Computed values

Compound, Symmetry, System, Functional, Cell volume per atom [Å^3/atom], measured
tetragonal ZrNb2N, P4/nmm, -, PET-OMat-S (machine-learned potential), 15.6, -
La2S2HF, Ama2, -, DFT (PBEsol), 18.2, -
rhombohedral BeZn3TeS3, R3m, -, rSCAN, 20.1, -
rhombohedral In3Te4, R-3m, -, r2SCAN+D3(BJ), 31.0, -
titanite-type CaGe2O5, C2/c, at 16 GPa, r2SCAN meta-GGA, 10.4, CaGe2O5 (P1) at ambient pressure: volume = 11.28 Å³/atom (diffraction)
zinc-blende SiGe, F-43m, -, rSCAN, 21.4, -
tetragonal Sc2Pd3ZnSi4, P-4m2, -, r2SCAN meta-GGA, 15.9, -
hexagonal CaAuSb, P6_3mc, +1.6% equibiaxial strain in (10-10), WC, 24.2, unstrained CaAuSb (P63/mmc): volume = 23.85 Å³/atom (diffraction)